First-principles data

Calculations on Nb2SnC MAX phase with r2SCAN0 yield a B0 of 191 GPa. In experiments on it, the bulk modulus is 180 GPa (211 MAX phase, hexagonal, powder, 300 K, high-pressure synchrotron XRD in DAC).